Benchmark for TlAsSe2 (P21/c)

Volume: calculated: rev-vdW-DF2 27.68 Å³/atom; DFT-PBEsol 26.31 Å³/atom; PBE+D3 26.82 Å³/atom; SCAN 28.47 Å³/atom; DFT (LDA) 25.01 Å³/atom; r2SCAN+D4 28.47 Å³/atom; HSE06+D3 25.9 Å³/atom; DFT-r2SCAN 29.04 Å³/atom; r2SCAN+D3 27.66 Å³/atom; DFT-PBE 30.37 Å³/atom; r2SCAN+rVV10 27.45 Å³/atom; r2SCAN0 29.18 Å³/atom; r2SCANh 29.1 Å³/atom; AM05 27.71 Å³/atom | lab: 27.29 Å³/atom (293 K, diffraction)